Q: What does r2SCAN meta-GGA give for Cu3Au-type Pt$_{3}$In ((111) biaxial strain, ε = -1.6%) (remark: doubtful: it includes the strain energy of another functional's geometry)?
A: The energy relative to the unstrained cell is 18.50 meV/atom.

Task: estimate the PET-MAD-S 1.6+D3(BJ) (machine-learned potential) result for Ga$_{5}$P$_{2}$As$_{2}$Sb (R3m, no. 160) ((10$\bar{1}$0) biaxial strain, ε = -0.8%).
Answer: energy relative to the unstrained cell 1.195 meV/atom and mean in-plane stress, positive in tension -1.113 GPa

Q: What does DFT (PBE) give for LaYH$_{6}$O$_{6}$ (P$\bar{6}$, no. 174)?
A: The mean electron mass is 0.57 m_e.

Experimentally, Mn (I-43m) has a volume of 12.20 Å³/atom (diffraction).
Q: What does PET-OMAD-S (machine-learned potential) give for Mn (Fm$\bar{3}$m, no. 225)?
A: The volume is 10.4 Å³/atom.